Experiment gives unstrained PtS2 (P-3m1) a volume of 18.26 Å³/atom (diffraction). PtS2 (space group P63mc) (+1.6% biaxial strain in the (0001) plane) was studied in PET-OMAD-S+D3(BJ) (machine-learned potential) (remark: doubtful: it relaxed to a cell whose proportions differ from the given one's by over 8%), where its volume equals 17.5 Å³/atom.
cubic CoPd3Si8 (space group Pm-3m, No. 221) was studied in r²SCAN, where its density equals 5.596 g/cm³, its mean distance to the nearest neighbour equals 2.368 Å, its lattice constant a equals 5.635 Å and its mean distance from the Co site to its 8 nearest neighbours equals 2.331 Å.
Within r²SCAN, orthorhombic Mg2CdHgS2Se2 (space group Pmm2, No. 25) is found to have a longest distance from Mg to its first shell of neighbours of 2.564 Å.
trigonal InGeTe3 (space group P-31m, No. 162) was studied in HSE06+D3(BJ), where its formation energy equals -0.24 eV/atom.